Calculated properties

Measurements on ScN (Fm-3m) find a highest zone-centre phonon of 340.7 cm⁻¹ (film, spectroscopic ellipsometry). When cubic scandium nitride ((110) biaxial strain, ε = -3%) is calculated with DFT (r2SCAN) (remark: without LO-TO splitting), the highest zone-center phonon is 397 cm⁻¹.